MgSc4ZnO8 in R3m
functional: GAM
calculated largest gap near E_F: 3.939 eV
calculated E_LUMO − E_HOMO: 3.939 eV

rhombohedral ordered AlP0.4As0.4Sb0.2 in R3m
functional: GGA-PBEsol
calculated largest gap near E_F: 0.253 eV
calculated E_LUMO − E_HOMO: 0.253 eV

monoclinic Rb2KYF6
functional: GW (G0W0 from r2SCAN)
calculated largest gap near E_F: 10.22 eV
calculated E_LUMO − E_HOMO: 10.22 eV

Ba2ScTaO6 in P4/mmm
functional: r²SCAN
calculated largest gap near E_F: 3.435 eV
calculated E_LUMO − E_HOMO: 3.435 eV
lab value: Ba2ScTaO6 (Fm-3m): band gap 4.66 eV (powder, diffuse reflectance)

reidite (ZrSiO4) in I41/a, Be substituting for Si, 1 in 4
functional: HSE
calculated largest gap near E_F: 3.603 eV
calculated E_LUMO − E_HOMO: 1.609 eV
total magnetic moment per cell: 2 μ_B
maximum spin magnetic moment on a single atom: 0.677 μ_B
lab value: undoped ZrSiO4 (amorphous): band gap 6.0 eV

monoclinic K2TlInO4 in P2/m, Ga atom occupying a Tl lattice site (Ga_Tl), 1/6 substitution
functional: HSE
calculated largest gap near E_F: 2.719 eV
calculated E_LUMO − E_HOMO: 2.719 eV

calcium titanate-type magnesium aluminate, Re atom occupying a Mg lattice site (Re_Mg), 1/6 substitution
functional: DD-PBE0
remark: doubtful
calculated largest gap near E_F: 3.993 eV

Ag2MnGeS4 in I-4, As substituting for S, 1 in 16
functional: HSE
calculated largest gap near E_F: 0.963 eV
calculated E_LUMO − E_HOMO: 0.312 eV
total magnetic moment per cell: 1 μ_B
maximum spin magnetic moment on a single atom: 4.437 μ_B

hexagonal Sr3BSbO3 in P6_3/mmc
functional: HSE
calculated largest gap near E_F: 2.913 eV
calculated E_LUMO − E_HOMO: 2.913 eV

red lead (Pb3O4), Ca atom occupying a Pb lattice site (Ca_Pb) (3-fold site), 1/12 substitution
functional: PBE0-1/3
remark: doubtful: differences from other cells or methods may come from unequal k-meshes, smearings or other settings
calculated largest gap near E_F: 3.255 eV
calculated E_LUMO − E_HOMO: 3.255 eV
lab value: undoped Pb3O4 (red lead, P42/mbc): band gap 2.25 eV

Ba2Cd2Sb3 in C2/m
functional: HSE12
calculated largest gap near E_F: 0.650 eV
calculated E_LUMO − E_HOMO: 0.650 eV

tetragonal Na2CdSiSe4 in I-42m, neutral Cu interstitial defect (Cu_i), 32-atom supercell
functional: DFT-LDA
calculated largest gap near E_F: 1.207 eV
calculated E_LUMO − E_HOMO: 0.000 eV

triclinic ordered ZnS0.125Se0.875 in P1
functional: r²SCAN
calculated largest gap near E_F: 1.984 eV
calculated E_LUMO − E_HOMO: 1.984 eV

orthorhombic Mg2Zn5Te7 in Imm2, Cu atom occupying a Zn lattice site (Cu_Zn) (site 2 of 3), 1/10 substitution
functional: mTASK
calculated largest gap near E_F: 2.680 eV
calculated E_LUMO − E_HOMO: 0.000 eV

CdZn7O8 in Pmm2, neutral Zn vacancy (site 4 of 4), 32-atom cell
functional: HSE
calculated largest gap near E_F: 1.051 eV
calculated E_LUMO − E_HOMO: 0.121 eV
total magnetic moment per cell: 2 μ_B
maximum spin magnetic moment on a single atom: 0.431 μ_B

MgLa2GeO6 in R-3
functional: rev-vdW-DF2
calculated largest gap near E_F: 4.346 eV
calculated E_LUMO − E_HOMO: 4.346 eV

trigonal MgCd5Se2Te4 in P3m1, neutral vacant Cd site (Va_Cd) (site 5 of 5), 36-atom supercell
functional: DSH
remark: doubtful: the moment doesn't fit the electron count, so bands are partly filled on this k-mesh
calculated largest gap near E_F: 1.424 eV
calculated E_LUMO − E_HOMO: 0.000 eV
total magnetic moment per cell: 1 μ_B
maximum spin magnetic moment on a single atom: 0.206 μ_B

Zr2TiS4Se2 in Cm, neutral Se-on-S antisite (site 3 of 4), 36-atom cell
functional: rVV10
remark: doubtful: it relaxed to a cell whose proportions differ from the given one's by over 8%
calculated largest gap near E_F: 0.287 eV
calculated E_LUMO − E_HOMO: 0.287 eV

orthorhombic K2ZnPo2 in Ibam
functional: HSE
calculated largest gap near E_F: 1.970 eV
calculated E_LUMO − E_HOMO: 1.970 eV

orthorhombic BaSn2O3 in Pnna
functional: r²SCAN
calculated largest gap near E_F: 1.133 eV
calculated E_LUMO − E_HOMO: 1.133 eV

triclinic ZnMnSiO5 in P-1, neutral vacant O site (Va_O) (site 5 of 5), 32-atom supercell
functional: HSE
remark: not the ground state; doubtful
calculated largest gap near E_F: 2.219 eV

trigonal Cs2LiCrI6 in P-3m1, S atom occupying an I lattice site (S_I), 1/18 substitution
functional: DD-r2SCANH
remark: doubtful
calculated largest gap near E_F: 2.471 eV
calculated E_LUMO − E_HOMO: 2.471 eV
total magnetic moment per cell: 8 μ_B
maximum spin magnetic moment on a single atom: 3.357 μ_B

orthorhombic LaTaN2O in Pmc2_1, P atom occupying a N lattice site (P_N) (4-fold site), 1/16 substitution
functional: evGW0@r2SCAN
calculated largest gap near E_F: 1.605 eV
calculated E_LUMO − E_HOMO: 1.605 eV
lab value: undoped LaTaN2O (phase not stated): optical gap 2.0 eV (powder, diffuse reflectance onset)

Ga3Al5P8 in R3m, neutral Ga vacancy (site 3 of 3), 48-atom cell
functional: TPSSh
remark: doubtful
calculated largest gap near E_F: 0.678 eV
total magnetic moment per cell: 0.000 μ_B
maximum spin magnetic moment on a single atom: 0.276 μ_B

monoclinic SnGe11Si2 in Cm
functional: HSE
calculated largest gap near E_F: 0.353 eV
calculated E_LUMO − E_HOMO: 0.353 eV

rhombohedral YSc2AlN4 in R-3m
functional: HSE
calculated largest gap near E_F: 1.140 eV
calculated E_LUMO − E_HOMO: 1.140 eV

monoclinic ordered Cs1.5K0.5AuP in Pm
functional: r2SCAN+D3(BJ)-ATM
calculated largest gap near E_F: 0.949 eV
calculated E_LUMO − E_HOMO: 0.949 eV

β-magnesium molybdate
functional: r²SCAN
calculated largest gap near E_F: 4.011 eV
calculated E_LUMO − E_HOMO: 4.011 eV
lab value: optical gap 4.97 eV (the energy at which the edge's Urbach tails converge, from 100 to 500 K, by optical absorption, on a single crystal)

orthorhombic CsKAgSb in Ama2, neutral Cu interstitial defect (Cu_i), 32-atom supercell
functional: HSE
calculated largest gap near E_F: 1.525 eV
calculated E_LUMO − E_HOMO: 0.000 eV

Na2AuCoO4 in Amm2, Cl substituting for O (5-fold site), 1 in 16
functional: HSE
remark: not the ground state
calculated largest gap near E_F: 2.864 eV
calculated E_LUMO − E_HOMO: 2.864 eV
total magnetic moment per cell: 9 μ_B
maximum spin magnetic moment on a single atom: 2.566 μ_B

Zn3STe2 in C222
functional: HSE
calculated largest gap near E_F: 1.199 eV
calculated E_LUMO − E_HOMO: 1.199 eV

tetragonal AgInSnTe4 in I-4, Pb atom occupying a Sn lattice site (Pb_Sn), 1/5 substitution
functional: DFT-LDA
calculated largest gap near E_F: 0.240 eV
calculated E_LUMO − E_HOMO: 0.240 eV